{"compound": "hexagonal ZrP", "space_group": "No. 194", "method": "PBE", "remark": "doubtful: it includes the strain energy of another functional's geometry", "formation enthalpy [eV per atom]": -1.43}
{"compound": "VW2N3", "space_group": "No. 155", "system": "+1.2% biaxial strain in the (0001) plane", "method": "LDA", "average volume per atom [Å³/atom]": 9.6}
{"compound": "ScInN2", "space_group": "R-3m", "system": "+3% biaxial strain in the (10-10) plane", "method": "PET-OMAD-S+D3(BJ) (machine-learned potential)", "remark": "without LO-TO splitting", "highest phonon wavenumber at q = 0 (without LO–TO splitting) [cm^-1]": 570}
{"compound": "MgAl", "space_group": "No. 227", "method": "PBE+D4", "remark": "doubtful: it includes the strain energy of another functional's geometry", "relative energy E_rel (reference: R-3m ordering) [meV/atom]": -1.568}
{"compound": "Na2O", "space_group": "No. 225", "system": "+1.6% biaxial strain in the (110) plane", "method": "GW (G0W0@LDA)", "computed smallest valence-to-conduction band gap at the same k-point [eV]": 3.887}
{"compound": "anatase TiO2", "system": "-1% biaxial strain in the (100) plane", "method": "PBEsol", "computed bandgap [eV]": 2.08, "experiment": "unstrained TiO2 (anatase, I41/amd): band gap 3.2 eV (bulk value)"}
{"compound": "LaCrGe3", "space_group": "No. 194", "system": "+3% biaxial strain in the (10-10) plane", "method": "PET-OMat-S (machine-learned potential)", "average volume per atom [Å³/atom]": 20.2, "experiment": "unstrained LaCrGe3 (P63/mmc): volume 19.20 Å³/atom (295 K, diffraction)"}
{"compound": "Zn3S2Se", "space_group": "No. 8", "method": "HSE06", "computed bandgap [eV]": 2.90}
{"compound": "ScAsO4", "space_group": "No. 82", "method": "HSE03", "computed smallest valence-to-conduction band gap at the same k-point [eV]": 6.090}
{"compound": "MgSn5O6", "system": "two-dimensional crystal", "method": "PBEsol", "remark": "doubtful", "CBM depth below vacuum [eV]": 2.33}
{"compound": "TiMoN2", "space_group": "No. 123", "method": "PBEsol", "mean density of states in a window of roughly ±0.2 eV centred on E_F [states/eV per atom]": 0.582, "avg. Fermi velocity v_F [10⁵ m/s]": 5.577}
{"compound": "CdSnAl4O8", "space_group": "No. 12", "method": "PBEsol", "density [g/cc]": 4.990, "average nearest-neighbor distance [angstrom]": 1.906, "lattice parameter a [angstrom]": 10.31, "b-axis lattice constant [angstrom]": 6.216, "unit cell dimension c [angstrom]": 5.828, "cell angle beta (conventional cell) [deg]": 123.6}
{"compound": "Ta2Nb2CN3", "space_group": "No. 139", "system": "at 2.5 GPa", "method": "PBEsol", "computed bandgap [eV]": 0.00}
{"compound": "TiNbN2", "space_group": "No. 25", "method": "PBEsol", "remark": "without LO-TO splitting", "highest phonon wavenumber at q = 0 (without LO–TO splitting) [cm^-1]": 581}
{"compound": "3C-AlN", "method": "HSE06", "computed bandgap [eV]": 4.62, "experiment": "band gap 5.4 eV (zincblende, indirect)"}
{"compound": "alpha-quartz SiO2", "system": "+2% uniaxial strain along [11-20]", "method": "non-SCC DFTB (tight binding)", "average volume per atom [Å³/atom]": 12.5, "experiment": "unstrained SiO2 (P3221): volume 12.56 Å³/atom (diffraction)"}
{"compound": "Cu2NiPbS4", "space_group": "I-4", "method": "SevenNet-0 (machine-learned potential)", "remark": "without LO-TO splitting", "highest phonon wavenumber at q = 0 (without LO–TO splitting) [cm^-1]": 288}
{"compound": "pyrochlore Y2Hf2O7", "space_group": "Fd-3m", "system": "-2% biaxial strain in the (001) plane", "method": "PBEsol", "average volume per atom [Å³/atom]": 12.4}
{"compound": "YSc2InN4", "space_group": "No. 25", "system": "+0.8% biaxial strain in the (001) plane", "method": "PBE", "distance from indium to the furthest atom in its first coordination sphere [angstrom]": 2.438, "strain perpendicular to the (001) plane [%]": -0.418}
{"compound": "In2Al2S5O", "space_group": "No. 5", "system": "-1% uniaxial strain along [100]", "method": "r2SCAN", "effective mass of electrons [m_e]": 0.19}
{"compound": "Y2Cl3", "space_group": "C2/m", "system": "+1.2% biaxial strain in the (001) plane", "method": "PBE", "remark": "doubtful", "lattice parameter a [angstrom]": 15.89, "unit cell dimension c [angstrom]": 10.31, "experiment": "Y2Cl3 (C2/m): a = 15.144, b = 3.825, c = 10.077 Å (powder, Guinier X-ray diffraction, on the paper's own axes)"}
{"compound": "TiV3O8", "space_group": "No. 12", "method": "LDA", "mean density of states in a window of roughly ±0.4 eV centred on E_F [states/eV per atom]": 0.566, "electron spin polarization in an energy window around E_F [%]": 56.50, "largest local magnetic moment (spin contribution) [Bohr magnetons]": 0.872}
{"compound": "WMo2ReS8", "space_group": "No. 156", "system": "-1% biaxial strain in the (0001) plane", "method": "optB88-vdW", "net magnetic moment μ [μ_B/atom]": 0.00}
{"compound": "8H-ZnS", "space_group": "No. 186", "method": "PBE+D3", "average volume per atom [Å³/atom]": 19.5, "experiment": "volume 19.71 Å³/atom (8-layer polytype, diffraction)"}